Q: What does LDA give for a neutral antimony-site vacancy in pyrochlore Ca2Sb2O7 (44-atom cell)?
A: The computed largest gap near E_F is 1.228 eV and the computed HOMO-LUMO gap is 0.000 eV.
As measured, undoped Ca2Sb2O7 (Imma) has a band gap of 4.02 eV.

Q: What does r²SCAN give for Se1 Te7 Zn8 (space group P3m1)?
A: The computed largest gap near E_F is 1.210 eV and the computed HOMO-LUMO gap is 1.210 eV.

Q: What does GGA-PBEsol give for a neutral rubidium-site vacancy (site 1 of 2) in Rb1 S2 Sb1 (space group P-1) (32-atom cell)?
A: The computed largest gap near E_F is 1.390 eV and the computed HOMO-LUMO gap is 0.032 eV.

Task: estimate the LDA result for Mg3Cd3S4Te2 (space group Pm).
Answer: computed largest gap near E_F 1.066 eV and computed HOMO-LUMO gap 1.066 eV

Task: estimate the HSE result for oxygen-site fluorine (5-fold site) in Cr1 Li1 O4 Rb1 (space group P31c) (12.5% F) (remark: doubtful: the run may have ended in a false, metastable or unconverged electronic or spin state).
Answer: computed largest gap near E_F 2.798 eV, computed HOMO-LUMO gap 0.000 eV and maximum site-projected spin moment 1.120 Bohr magnetons

Q: What does r²SCAN give for mercury-site indium in Cd1 Hg1 Te2 (space group P3_121) (1 in 9)?
A: The computed largest gap near E_F is 0.804 eV and the computed HOMO-LUMO gap is 0.000 eV.

Task: estimate the evGW@r2SCAN result for a neutral S interstitial in Cd5Zn2STe6 (space group P1) (28-atom cell).
Answer: computed largest gap near E_F 1.501 eV and computed HOMO-LUMO gap 1.501 eV

Q: What does r2SCAN0 give for indium-site ruthenium in chalcopyrite CuInS2 (space group I-42d) (1 in 8) (remark: doubtful: the run may have ended in a false, metastable or unconverged electronic or spin state)?
A: The computed largest gap near E_F is 0.324 eV and the computed HOMO-LUMO gap is 0.000 eV.
When undoped CuInS2 (chalcopyrite, I-42d) is measured, the band gap is 1.5 eV (298 K).

Task: estimate the GGA-PBEsol result for a neutral Tl-on-Fr antisite in FrTl2Cl3 (space group I4/mmm) (30-atom cell).
Answer: computed largest gap near E_F 2.926 eV and computed HOMO-LUMO gap 2.926 eV

Task: estimate the LDA result for Cl substituting for S in CaAg2SnS4 (space group I-42m) (1 in 16).
Answer: computed largest gap near E_F 0.742 eV and computed HOMO-LUMO gap 0.000 eV

Q: What does HSE give for barium-site cesium (10-fold site) in Ba4 Br6 O1 (space group P6_3mc) (1 in 16)?
A: The computed largest gap near E_F is 3.628 eV, the computed HOMO-LUMO gap is 1.897 eV, the total magnetic moment per cell is 1 Bohr magnetons and the maximum site-projected spin moment is 0.922 Bohr magnetons.

Task: estimate the HSE result for a neutral arsenic-site vacancy (site 3 of 4) in Al3 As2 Sb1 (space group Pm) (48-atom cell).
Answer: computed largest gap near E_F 0.369 eV, computed HOMO-LUMO gap 0.369 eV, total magnetic moment per cell 1 Bohr magnetons and maximum site-projected spin moment 0.170 Bohr magnetons

Q: What does r²SCAN give for copper-site iron (site 1 of 3) in γ-CuMoO4 (space group P-1) (1 in 6)?
A: The computed largest gap near E_F is 0.713 eV and the computed HOMO-LUMO gap is 0.000 eV.

Task: estimate the r2SCAN50 result for a neutral selenium-site vacancy in Ga2 In2 Se1 Te3 (space group P3m1) (32-atom cell) (remark: doubtful).
Answer: computed largest gap near E_F 2.296 eV and computed HOMO-LUMO gap 2.296 eV

Task: estimate the HISS result for a 2D sheet of Co1 I1 Te1.
Answer: computed largest gap near E_F 1.832 eV and computed HOMO-LUMO gap 1.832 eV

Q: What does B3LYP give for a neutral magnesium-on-mercury antisite (next to 3 S and 1 Se) in Hg3 Mg1 S3 Se1 (space group R3m) (32-atom cell)?
A: The computed largest gap near E_F is 0.889 eV and the computed HOMO-LUMO gap is 0.889 eV.

Q: What does HSE06+D3(BJ) give for a neutral P-on-Ga antisite (site 2 of 3) in In3Ga3P5As (space group P3m1) (36-atom cell)?
A: The computed largest gap near E_F is 0.441 eV, the computed HOMO-LUMO gap is 0.441 eV, the total magnetic moment per cell is 0.000 Bohr magnetons and the maximum site-projected spin moment is 0.000 Bohr magnetons.

Q: What does r2SCAN+rVV10+SOC give for a neutral lead-site vacancy (site 2 of 2) in O6 Pb2 Sn1 Ti1 (space group R3) (30-atom cell)?
A: The computed largest gap near E_F is 2.029 eV and the computed HOMO-LUMO gap is 2.029 eV.

Task: estimate the GGA-PBEsol result for a neutral aluminum-site vacancy (site 2 of 5) in Al5 As3 Ga1 P3 (space group Pm) (24-atom cell).
Answer: computed largest gap near E_F 0.815 eV and computed HOMO-LUMO gap 0.000 eV

Task: estimate the HSE result for a neutral antimony-on-indium antisite (site 5 of 5) in Al3 As6 In5 Sb2 (space group P1) (32-atom cell).
Answer: computed largest gap near E_F 0.272 eV and computed HOMO-LUMO gap 0.272 eV

Q: What does r²SCAN give for indium-site aluminum in In1 N4 Sc1 Y2 (space group R3m) (1 in 4)?
A: The computed largest gap near E_F is 1.150 eV and the computed HOMO-LUMO gap is 1.150 eV.

Q: What does HSE give for Mg6CoNiO8 (space group P4/mmm)?
A: The computed largest gap near E_F is 3.101 eV, the computed HOMO-LUMO gap is 3.101 eV and the maximum site-projected spin moment is 2.711 Bohr magnetons.

Q: What does M06-2X give for CuSnAsS4 (space group Imma)?
A: The computed largest gap near E_F is 2.812 eV and the computed HOMO-LUMO gap is 2.812 eV.

Q: What does GGA-PBEsol give for oxygen-site arsenic (next to 4 La) in La2 Nb1 O5 (space group I4/m) (1 in 20)?
A: The computed largest gap near E_F is 0.328 eV and the computed HOMO-LUMO gap is 0.000 eV.

Q: What does HSE give for Cr1 Sb1 Se3 (space group Pnma)?
A: The computed largest gap near E_F is 1.286 eV, the computed HOMO-LUMO gap is 1.286 eV and the maximum site-projected spin moment is 3.156 Bohr magnetons.
In the lab, it shows a band gap of 0.7 eV (polycrystal, resistivity against temperature).

Task: estimate the BLYP+D3(BJ) result for indium-site tin (next to 2 As and 2 P) in As1 Ga5 In2 P6 (space group P1) (1 in 4).
Answer: computed largest gap near E_F 0.783 eV and computed HOMO-LUMO gap 0.000 eV

Task: estimate the B1WC result for a neutral tellurium-on-germanium antisite (site 2 of 4) in Ge4 Se1 Sn4 Te7 (space group P1) (32-atom cell) (remark: doubtful).
Answer: computed largest gap near E_F 0.662 eV and computed HOMO-LUMO gap 0.662 eV

Task: estimate the HSE result for Ga substituting for Mo (next to 3 Se and 3 Te) in a sheet of TaMoSe3Te (1 in 6).
Answer: computed largest gap near E_F 0.366 eV and computed HOMO-LUMO gap 0.000 eV

Q: What does DD-RSH-CAM give for gallium-site arsenic (site 1 of 2) in hexagonal Ga2S3 (1 in 12)?
A: The computed largest gap near E_F is 2.996 eV and the computed HOMO-LUMO gap is 2.996 eV.
In experiments on undoped Ga2S3 (monoclinic, Cc), the band gap is 3.05 eV (single crystal, 300 K, thermoreflectance).

Q: What does r²SCAN give for Sb substituting for Se (next to 1 Cu and 2 Sc) in BaScCuSe3 (space group P21/m) (1 in 12)?
A: The computed largest gap near E_F is 0.688 eV and the computed HOMO-LUMO gap is 0.000 eV.

Task: estimate the r²SCAN result for a neutral gallium-on-indium antisite (site 3 of 3) in Ga5 In3 S2 Se6 (space group P3m1) (48-atom cell).
Answer: computed largest gap near E_F 0.943 eV and computed HOMO-LUMO gap 0.943 eV

Task: estimate the DD-PBE0 result for a neutral cesium-site vacancy in Ca1 Cs2 F6 Mn1 (space group Fm-3m) (30-atom cell) (remark: doubtful: the run may have ended in a false, metastable or unconverged electronic or spin state).
Answer: computed largest gap near E_F 5.865 eV and computed HOMO-LUMO gap 0.000 eV